Calculated properties

When ZrPtS4 (P2/m) is calculated with r2SCAN+D3(BJ), the volume is 20.6 Å³/atom.

When orthorhombic RbTlAu2I4 (I222) is calculated with DFT (PBEsol), the volume is 37.6 Å³/atom.

We ran MACE-MPA-0 (machine-learned potential) on monoclinic La4SnAsTe2 (P2/m) and found that its volume is 33.6 Å³/atom.

When trigonal RaSb2O6 (P-31m) (+3% (0001) biaxial strain) is calculated with DFT (PBEsol), the volume is 16.9 Å³/atom.

When zinc-blende boron phosphide (F-43m) is calculated with GFN1-xTB (tight binding), the volume is 12.0 Å³/atom. As measured, it has a volume of 11.77 Å³/atom (diffraction).

When tetragonal VIr2Zn (P4/mmm) is calculated with DFT (PBEsol), the volume is 13.5 Å³/atom.

When orthorhombic Sr2Ni4Mg3Zn3 (Cmmm) is calculated with PET-OMat-S (machine-learned potential), the volume is 18.6 Å³/atom.

When triclinic BaCaHgP2 (P1) (P1 chemical order, 64% hetero-pairs) is calculated with DFT (r2SCAN), the volume is 27.4 Å³/atom.

When rhombohedral MgScAu4Zn2 (R-3m) (R-3m chemical order, 100% hetero-pairs) is calculated with DFT (PBEsol), the volume is 16.6 Å³/atom.

We ran rVV10 on triclinic C8H10N2O6 (P1) (at 1.5 gigapascals) and found that its volume is 8.3 Å³/atom. As measured, C8H10N2O6 (P1) at ambient pressure has a volume of 9.63 Å³/atom (293 K, diffraction).

When TaSeS (R-3m) is calculated with rev-vdW-DF2, the volume is 20.9 Å³/atom.

When Mn2Fe3Co2Pt (C2/m) (+1.2% uniaxial strain along [001]) is calculated with DFT (PBEsol), the volume is 12.0 Å³/atom.

We ran EAM (force field) on tetragonal WFeNi6 (P4/mmm) (at 10 gigapascals) and found that its volume is 10.8 Å³/atom.

When tetragonal ZnLi2SiTe4 (I-42m) is calculated with PET-OMat-S (machine-learned potential), the volume is 29.5 Å³/atom.

When monoclinic Nb2Mo5W5 (P2/c) (-0.5% (001) biaxial strain) is calculated with hybrid DFT (HSE06), the volume is 15.8 Å³/atom.

When trigonal KLi2IrH6 (P-3m1) is calculated with hybrid DFT (HSE06), the volume is 13.4 Å³/atom.

We ran DFT (PBEsol) on rhombohedral GeTeF6 (R-3) (at 15 gigapascals) and found that its volume is 12.4 Å³/atom.

When orthorhombic Nb11Mo (Cmmm) is calculated with DFT (PBEsol), the volume is 17.3 Å³/atom.

We ran PET-OMat-S (machine-learned potential) on orthorhombic V3C (Pnma) and found that its volume is 11.0 Å³/atom.

When orthorhombic LaMn2Si2N (Cmmm) is calculated with DFT (PBEsol), the volume is 13.9 Å³/atom.

When tetragonal GaIn2AlN4 (P4/mmm) is calculated with DFT (PBEsol), the volume is 11.0 Å³/atom.

When monoclinic RbAsF4 (C2) is calculated with DFT (r2SCAN), the volume is 18.4 Å³/atom.

When rhombohedral Mg2Sc2Pt3 (R-3m) (-1.5% (0001) biaxial strain) is calculated with PET-OMAD-S (machine-learned potential), the volume is 18.0 Å³/atom.

When cubic Be5Fe (F-43m) (FM spin arrangement) is calculated with DFT (PBEsol), the volume is 8.1 Å³/atom.